Lattice constant a: theory against experiment

zero-dimensional perovskite Cs4PbBr6 (R-3c)
- calculated, r2SCAN: 13.83 Å
- calculated, PBE: 14.06 Å
- calculated, LDA: 13.22 Å
- calculated, PBE0: 13.96 Å
- calculated, HSE06: 13.98 Å
- measured: 13.722 Å (293 K, diffraction)

Zr3AlC2 MAX phase (P63/mmc)
- calculated, PBEsol: 3.304 Å
- calculated, PBE: 3.338 Å
- calculated, r2SCAN: 3.335 Å
- measured: 3.326 Å (powder XRD)
- measured: 3.329 Å (312 MAX phase, ceramic, XRD)
- measured: 3.333 Å

Rb2LaNb2O7Cl (P4/mmm)
- calculated, r2SCAN: 3.886 Å
- measured: 3.887 Å (powder, diffraction)

TmNiBi (F-43m)
- calculated, PBEsol: 6.393 Å
- measured: 6.371 Å (polycrystal, powder X-ray diffraction)